DFT results

Formula, Space group, Case, Functional, Remark, Result, experimental value
orthorhombic CTe₂, Pbcn, "+2.4% biaxial strain in the (001) plane, other dimensions held", HSE06+D3, -, calculated direct band gap 1.781 eV, -
monoclinic C₆H₉N₃S₂, P2₁, -, GW (G0W0 from r2SCAN), -, calculated direct band gap 3.867 eV, -
orthorhombic Ag₂GeS₃, Cmc2₁, -, hybrid DFT (HSE06), -, calculated direct band gap 1.939 eV, "smallest direct gap = 2.13 eV (powder, UV-vis diffuse reflectance)"
orthorhombic PbMg₃SeTe₃, Pmm2, -, HLE17, -, calculated direct band gap 2.596 eV, -
orthorhombic Ga₄CO₄, Cmc2₁, -, DFT (LDA), -, calculated direct band gap 2.772 eV, -
trigonal ScBi₃Sb₂Te₉, P3m1, +0.5% uniaxial strain along [11-20], rev-vdW-DF2, -, calculated direct band gap 0.297 eV, -
monoclinic C₂₄Cl₁₆N₂, P2₁/c, -, HSE06+D3(BJ), -, calculated direct band gap 2.096 eV, -
trigonal TiN₂O₆F₂, P3̄m1, -, vdW-DF-cx, -, calculated direct band gap 1.280 eV, -
chalcopyrite CuAlTe₂, -, -1.5% uniaxial strain along [001], hybrid DFT (HSE06), -, calculated direct band gap 2.203 eV; hole conductivity effective mass (directional harmonic mean) 0.314 m_0, "unstrained CuAlTe2 (chalcopyrite, I-42d): band gap = 2.06 eV (300 K)"
Ti2PtNiSi2, R3m, -, B3LYP, -, calculated direct band gap 2.246 eV, -
Sr2LaTaO6, C2/m, -1% biaxial strain in the (001) plane, hybrid DFT (HSE06), -, calculated direct band gap 5.426 eV; strain-induced change in total energy 1.880 meV/atom; avg. in-plane stress (+ = tension) -1.825 GPa, -
BaAgBi, P63/mmc, -, PBE0, "doubtful: the k-points may have missed a band edge, or a crossing of bands", calculated direct band gap 0.493 eV, -
monoclinic Ba₂Al₃GaSe₈, Pm, -, DFT (r2SCAN), -, calculated direct band gap 3.207 eV, -
zinc-blende MgSe, -, "+3% biaxial strain in the (001) plane, other dimensions held", DFT (LDA), -, calculated direct band gap 2.238 eV, "unstrained MgSe (zinc blende, F-43m): band gap = 4.05 eV (300 K)"
N2O, Pnma, +1.12% shear strain between [001] and [100], HSE06+D3, -, calculated direct band gap 7.726 eV; strain-induced change in total energy 0.020 meV/atom; shear stress σs 0.041 GPa, -
fluorite-type SnO₂, Fm3̄m, -, hybrid DFT (HSE06), -, calculated direct band gap 3.304 eV; total energy with respect to the Fd3̄m structure 57.40 meV/atom, SnO2 (P42/mnm): band gap = 3.6 eV (n-type)
monoclinic RbAg₃S₂, C2/m, -, TPSSh, -, calculated direct band gap 1.060 eV, -
tetragonal CuAgAs₂N₄, I4̄, -, hybrid DFT (HSE06), -, calculated direct band gap 1.605 eV, -
C5H5BO4, P21/c, "+2.4% biaxial strain in the (001) plane, other dimensions held", GW (G0W0 from r2SCAN), -, calculated direct band gap 5.488 eV, -
PbI₂, -, two-dimensional structure, DFT (LDA), -, calculated direct band gap 2.844 eV, -
C4H5BrClN3, P-1, -, r2SCAN-L, -, calculated direct band gap 2.491 eV, -
hexagonal Pb₅Se₄Te, P6₃/mmc, -, GW (G0W0 from r2SCAN), -, calculated direct band gap 1.315 eV, -
tetragonal La₂P₄O₈BrCl, I4/mmm, -, DFT (r2SCAN), doubtful: the gap is so narrow that the bands may be crossed or inverted, calculated direct band gap 0.688 eV, -
tetragonal Ba₄PTe₂Br, I4/mmm, -, PBEsol0, -, calculated direct band gap 2.255 eV, -